{"compound": "tetragonal BaTiO3", "space_group": "P4mm", "method": "PET-OMAD-S (machine-learned potential)", "cell volume per atom [Å3/atom]": 12.7, "measured": "volume = 12.81 Å³/atom (298 K, diffraction)"}
{"compound": "NbN", "space_group": "P63mc, hexagonal", "method": "PBEsol", "a [Å]": 3.155, "c [Å]": 5.968, "mass density [g/cm^3]": 6.901, "average nearest-neighbor distance [Å]": 1.970, "minimum nearest-neighbour distance for Nb [Å]": 1.970, "measured": "NbN (B1 (NaCl), Fm-3m): density = 8.43 g/cm³"}